First-principles data

We ran OFR2 on hexagonal AuBaAs [P-6m2, #187] and found that its atomic volume is 26.7 Å3/atom. When monoclinic ordered YScSe1.5S0.5 [Pm, #6] (-3% (001) biaxial strain) is calculated with r²SCAN+rVV10, the atomic volume is 20.6 Å3/atom. We ran PET-OMat-S (machine-learned potential) on orthorhombic CuSn [Cmcm, #63] and found that its atomic volume is 18.9 Å3/atom. When CuSn (P63/mmc) is measured, the volume is 19.33 Å³/atom (diffraction). We ran DFT (PBEsol) on tetragonal ScLi2BO4 [I-4, #82] and found that its atomic volume is 9.6 Å3/atom. We ran DFT (PBEsol) on trigonal ordered Sn0.25Si0.75 [P3m1, #156] and found that its atomic volume is 23.2 Å3/atom. When rhombohedral ZnBeSeTe [R3m, #160] (under uniaxial strain of +1.5% in the [1-100] direction) is calculated with DFT (PBEsol), the atomic volume is 22.3 Å3/atom. When tetragonal Zn2CdSTe2 [I-4m2, #119] is calculated with r2SCAN meta-GGA, the atomic volume is 27.3 Å3/atom. When tetragonal ordered ZnSe0.5S0.25Te0.25 [I-42m, #121] is calculated with DFT (PBEsol), the atomic volume is 22.8 Å3/atom.